Computed values

Calculations on CeNiGe (Pnma) with DFT (r2SCAN) yield a volume per atom of 18.6 A^3/atom. Measurements on CeNiGe (Pnma) find a volume of 18.83 Å³/atom (diffraction).
Calculations on T12-elemental silicon with DFT (r2SCAN) yield a volume per atom of 20.8 A^3/atom. Experimentally, Si (Fd-3m) has a volume of 20.02 Å³/atom (300 K, diffraction).
Calculations on NiMnAl2O6 (R-3) with r2SCAN+U yield a heat of formation of -2.46 eV/atom.
Calculations on Ca3Co5O10 (P-1) with r2SCAN+U yield a max. atomic moment of 2.54 μB, a spontaneous magnetization of 0.18 T and a magnetic energy difference ΔE = E_other − EFM (lowest-energy other order) of 378 meV per magnetic atom.